Calculated properties

According to DFT-r2SCAN, CaCdBe(SO$_{4}$)F$_{4}$ (space group I-4m2) has a magnetic moment of 0.00 μB per atom.

According to r2SCAN+rVV10, InBrCl$_{2}$ (space group Fddd) has an electrons' distance to the next band at their edge of 0.40 eV, a holes' least distance to the next band, among the states near their edge of 0.02 eV, a hole mass in the lightest direction of 0.59 mₑ, a hole mass in the heaviest direction of 6.69 mₑ, a distance from the holes' edge to the other spin's of 0.00 eV and a holes' distance to the next band at their edge of 0.14 eV.

At the r2SCAN+rVV10 level, NaLiSiB3 (space group R-3m) shows a formation energy of -0.13 eV per atom.

In experiments on LiFeO2 (alloy, Fm-3m), the formation enthalpy is -750.7 kJ/mol (solution calorimetry). At the DFT-HSE06 level, LiFeO$_{2}$ (space group P6$_{3}$mc) shows a formation energy of -1.88 eV per atom.

According to r2SCAN+rVV10, CsSc$_{12}$Zr$_{8}$B$_{4}$S$_{18}$ (space group Pmm2) has a density of 4.16 g/cm³, an energy above competing phases of 38 meV/atom, a cohesive energy of 6.04 eV/atom and a states at Fermi level of 0.40 per eV per atom.

According to r2SCAN+rVV10, Rb$_{3}$Mg$_{3}$CH$_{3}$Br$_{8}$ (space group Ama2) has a depth of the self-trapped hole's level of 2.90 eV and a hole self-trapping energy of 1.27 eV.

Experimentally, LiBiO3 (Pccn) has an optical gap of 1.8 eV (diffuse reflectance). According to DFT-HSE06, LiBiO$_{3}$ (space group Pccn) has a computed band gap of 1.70 eV.

At the r2SCAN+rVV10 level, IrOsSbTeSeS (space group P2$_{1}$) shows a volume of 19.2 Å³ per atom.

At the DFT (LDA) level, Y$_{27}$Ge$_{53}$ (space group C2) shows a computed band gap of 0.00 eV.

At the DFT-r2SCAN level, In$_{2}$HfO$_{5}$ (space group Cmcm) shows a magnetic moment of 0.00 μB per atom.

At the DFT-r2SCAN level, a (001)-oriented ReAl surface (space group P4/nmm) shows a surface energy of 1.86 J/m².

At the r2SCAN+rVV10 level, a (101)-oriented As$_{2}$Se$_{2}$S surface (space group C2/m) shows a surface energy of 0.24 J/m².

According to DFT-r2SCAN, K$_{3}$Na$_{3}$Be$_{4}$Zn$_{2}$P$_{6}$ (space group C2/m) has a density of 2.50 g/cm³, an energy above competing phases of 19 meV/atom and a cohesive energy of 3.04 eV/atom.

According to DFT-r2SCAN, FeNi2B (space group Pnma) has a largest atomic moment of 2.76 μB, a magnetisation of 1.01 T, a size of the spin polarisation at Fermi level of 39 % and a lead of parallel spins over the best other order of 34 meV per magnetic atom.

At the r2SCAN+rVV10 level, NaAlSiTeSe$_{2}$S (space group P1) shows a volume of 27.2 Å³ per atom.

According to HSEsol, LiMg$_{26}$Se$_{26}$I (space group F-43m) has a density of 3.33 g/cm³ and an energy above competing phases of 52 meV/atom.

At the r2SCAN+rVV10 level, a (010)-oriented MgHgSe$_{2}$ surface (space group Pmn2$_{1}$) shows a surface energy of 0.32 J/m².

In experiments on CrSe2 (1H (trigonal prismatic) monolayer, P63/mmc), the band gap is 0.75 eV (monolayer, film, nanostructure, scanning tunneling spectroscopy). According to DFT-HSE06, CrSe$_{2}$ (space group Fd-3m) has a computed band gap of 0.00 eV.

According to DFT-r2SCAN, MoBe$_{2}$ (space group Fd-3m) has a volume of 10.4 Å³ per atom.

According to DFT-r2SCAN, a (011)-oriented V$_{48}$Ga$_{15}$BC$_{16}$ surface (space group Fmm2) has a surface energy of 2.54 J/m².

According to DFT-HSE06, Al$_{2}$SeS (space group R3m) has a computed band gap of 2.53 eV.

At the DFT-r2SCAN level, a (001)-oriented LiRh$_{5}$In$_{6}$ surface (space group Pmmn) (remark: on (001), nearest to Rh) shows a barrier to splitting gaseous H2 in r2SCAN of 0.12 eV.

According to r2SCAN+U, LiCo$_{15}$(TeO$_{3}$)$_{8}$F$_{16}$ (space group P1) has a shear modulus of 43 GPa and a Young's modulus of 109 GPa.

According to DFT-r2SCAN, Ca$_{8}$As$_{2}$S$_{5}$ (space group Cmc2$_{1}$) has a magnetic moment of 0.00 μB per atom.

At the DFT-r2SCAN level, interstitial H in MgHf2TiN4 (space group P-3m1) shows a binding energy of one added H atom of -1.72 eV, a volume that one added H atom takes up of 3.1 Å³ and a change of the cell's net moment with one H atom added of 0.00 μB.

Experimentally, SiC (P3m1) has a volume of 10.35 Å³/atom (diffraction). At the DFT-r2SCAN level, 14H-SiC shows a volume of 10.3 Å³ per atom.

At the r2SCANh level, Lu$_{3}$TaO$_{7}$ (space group C222$_{1}$) shows a volume of 12.7 Å³ per atom.

According to DFT-r2SCAN, GaAl$_{7}$O$_{12}$ (space group R-3) has a volume of 8.6 Å³ per atom.

Measurements on Ta (Im-3m) find a volume of 18.01 Å³/atom (diffraction). At the r2SCAN+rVV10 level, bcc Ta shows a volume of 17.9 Å³ per atom.

According to r2SCAN+U+rVV10, VO2F (space group C2/c) has a bulk modulus of 39 GPa.

According to DFT-r2SCAN, GdMnHf$_{16}$(CN$_{2}$)$_{9}$N$_{18}$ (space group P3) has a density of 7.83 g/cm³, an energy above competing phases of 32 meV/atom and a cohesive energy of 6.77 eV/atom.

According to the study of doping limits (r2SCAN+rVV10, against HSE06's band edges), chalcopyrite CuAlS$_{2}$ (space group I-42d) has a p-type doping limit above the valence-band top of -0.28 eV and a n-type doping limit below the conduction-band bottom of 1.47 eV.